According to DFT-r2SCAN, TiRu4Al3 in Fmmm has a calculated band gap E_g of 0.0 eV.
According to DFT-HSE06, CaPbCu4O6 in Pmm2 has a calculated band gap E_g of 0.0 eV.
At the DFT-HSE06 level, Ca3GeO in Imma (+1% uniaxial strain along [100]) shows a calculated band gap E_g of 0.6 eV. Experiment gives unstrained Ca3GeO (Imma) a band gap of 0.8 eV (powder, diffuse reflectance).
According to DFT-HSE06, Pt4Cu3Al in I4/mmm (+2% biaxial strain in the (001) plane) has a calculated band gap E_g of 0.0 eV.
At the DFT-HSE06 level, Ni2InSn2 in P3m1 shows a calculated band gap E_g of 0.0 eV.
At the rSCAN level, K2CP2 in I4/mmm shows a calculated band gap E_g of 1.8 eV.
According to DFT-PBEsol, AuAl3In2Se8 in P-4 (in the unit cell of AgAl3In2Se8) has a calculated band gap E_g of 0.4 eV.
At the DFT-HSE06 level, Ba2Mg4Au2ZnCd in P4mm shows a calculated band gap E_g of 0.0 eV.
According to HISS, UPt2In in I4/mmm has a calculated band gap E_g of 0.0 eV.
According to DFT-r2SCAN, ordered Cd0.6Zn0.4Se in I-4m2 has a calculated band gap E_g of 1.2 eV. As measured, Cd0.6Zn0.4Se (alloy, hexagonal wurtzite, P63mc) has a band gap of 2.2 eV (film, 300 K, optical transmission).
At the vdW-DF-cx level, alpha-carbon tetrafluoride shows a calculated band gap E_g of 9.6 eV.
According to DFT-HSE06, Li8TiSnO8 in Amm2 has a calculated band gap E_g of 5.3 eV.
At the optB86b-vdW+SOC level, UCo4Ga in F-43m shows a calculated band gap E_g of 0.0 eV.
According to DFT-r2SCAN, SnCd6Se5Te2 in R3m has a calculated band gap E_g of 0.7 eV.
At the OFR2 level, Ti3NbFe in C2/m (pressure: 6 GPa) shows a calculated band gap E_g of 0.0 eV.
At the GW (G₀W₀@HSE06) level, ordered GeSe0.25Te0.75 in Pm (uniaxially strained by +0.8% along [100]) shows a calculated band gap E_g of 0.3 eV.
According to r²SCAN+SOC, Ti3HfCN3 in P4/mmm (+4.5% strain along the [110] axis, no transverse cell relaxation) has a calculated band gap E_g of 0.0 eV.
According to DD-RSH-CAM, RbNiO6I in P312 (pressure: 3 GPa) has a calculated band gap E_g of 4.8 eV.
According to HSEsol, NbVTi4Si2C8 in Pm has a calculated band gap E_g of 0.0 eV.
According to DFT-r2SCAN, In4GaP4As in R3m (in the unit cell of In4GaP4Sb) has a calculated band gap E_g of 0.3 eV.
At the DFT (LDA) level, Cr3W3Ge2 in R32 shows a calculated band gap E_g of 0.0 eV.
According to BLYP, Ti3Fe4Sn in P4/mmm (in the unit cell of Ti3Fe4Ga) has a calculated band gap E_g of 0.0 eV.
At the DD-RSH-CAM level, Ca2MoSeO8 in I-4 (strained +1.8% in shear between [110] and [001]) shows a calculated band gap E_g of 7.2 eV.
According to HSE06+D3(BJ), a 2D sheet of zinc indium selenide (ZnIn2Se4) has a calculated band gap E_g of 0.0 eV.